Calculated properties

DFT (LDA) run on ordered In0.5Al0.5Se (Cc, no. 9) (remark: doubtful: it relaxed to a cell whose proportions differ from the given one's by over 8%) finished: volume = 25.2 Å³ per atom
DFT-r2SCAN run on Sn3NiBa (I4mm, no. 107), biaxially strained by -1% in the (001) plane finished: volume = 25.3 Å³ per atom
LAK run on InAl3P3Sb (P3m1) finished: volume = 24.5 Å³ per atom
HSE06+D3(BJ) run on SnW2S3Se3 (Cm, no. 8), biaxially strained by -1.6% in the (001) plane finished: volume = 19.1 Å³ per atom
DFT-HSE06 run on RuPt3 (I4/mmm) finished: volume = 14.6 Å³ per atom
PET-OMat-S (machine-learned potential) run on GaInAsP (P-4m2, no. 115), +0.75% [001] uniaxial strain finished: volume = 25.1 Å³ per atom
DFT-HSE06 run on stannite Cu2HgGeS4 (I-42m), -0.75% uniaxial strain along [110] finished: volume = 20.1 Å³ per atom [experimental value: unstrained Cu2HgGeS4 (I-42m): volume 19.84 Å³/atom (diffraction)]
DFT-PBEsol run on Li3PTe4 (I-43m, no. 217) finished: volume = 24.8 Å³ per atom
Hartree-Fock+SOC run on AlAgScLi (I-4m2, no. 119) finished: volume = 18.6 Å³ per atom
DFT-PBEsol run on zinc molybdenum oxide (C2/c, no. 15) finished: volume = 11.3 Å³ per atom [experimental value: ZnMoO4 (P-1): volume 14.27 Å³/atom (diffraction)]
DFT (LDA) run on cubic strontium dichloride finished: volume = 26.5 Å³ per atom [experimental value: volume 28.23 Å³/atom (diffraction)]
SCAN+rVV10 run on CaMg3 (P63/mmc, no. 194) finished: volume = 26.6 Å³ per atom
MS1 run on Ba2MgS2Cl2 (I4/mmm) finished: volume = 28.2 Å³ per atom
SevenNet-l3i5 (machine-learned potential) run on PbZr2HfO8 (I-42m, no. 121), under 5 GPa finished: volume = 11.6 Å³ per atom
r²SCAN+D3(BJ)-ATM run on ZnAg2SiS4 (Pc, no. 7), biaxially strained by -1.5% in the (010) plane finished: volume = 20.3 Å³ per atom
DFT (LDA) run on YCuSe2 (C2/m) finished: volume = 21.4 Å³ per atom
rVV10 run on GaAlMg3Se6 (R3m, no. 160) finished: volume = 25.3 Å³ per atom
DFT-HSE06 run on Ag2CuC3N3S3 (Cm, no. 8), biaxially strained by +3.6% in the (001) plane finished: volume = 22.8 Å³ per atom
PET-OMat-S (machine-learned potential) run on NbTaTi (I4mm, no. 107) finished: volume = 17.9 Å³ per atom
DFT-r2SCAN run on RuCoNiAl3 (P4mm), +1% biaxial strain in the (110) plane finished: volume = 12.3 Å³ per atom
DFT-PBEsol run on Pb2Ge3C (Cm, no. 8), under 2 GPa finished: volume = 23.1 Å³ per atom
MS-B86bl run on ZrCa6S8 (Fm-3m, no. 225) finished: volume = 25.1 Å³ per atom
PET-OMat-S (machine-learned potential) run on AgAuSc (I4mm, no. 107) finished: volume = 18.8 Å³ per atom
PBEsol+D3 run on Sr3NF3 (P21/m) finished: volume = 18.0 Å³ per atom
DFT-r2SCAN run on ScAgSO5 (C2/c, no. 15) finished: volume = 13.1 Å³ per atom
revTPSS run on TiRhCuPb (F-43m) finished: volume = 15.7 Å³ per atom
r²SCAN-L run on AgPtZn2 (P4/mmm, no. 123) finished: volume = 15.3 Å³ per atom
DFT-r2SCAN run on ordered Ga0.25Al0.75N (C2/m, no. 12) finished: volume = 8.5 Å³ per atom
MACE-MPA-0 (machine-learned potential) run on molybdic anhydride (P4/ncc, no. 130) finished: volume = 14.6 Å³ per atom [experimental value: MoO3 (Pnma): volume 12.69 Å³/atom (diffraction)]
Stillinger-Weber (force field) run on Zn2Cd3Se3Te2 (Cm, no. 8) finished: volume = 27.9 Å³ per atom
DFT-r2SCAN run on ordered Sn0.25Ge0.625Si0.125 (P3m1, no. 156) finished: volume = 25.4 Å³ per atom
DFT-r2SCAN run on CrV7 (I4/mmm, no. 139), biaxially strained by -1.5% in the (001) plane finished: volume = 12.8 Å³ per atom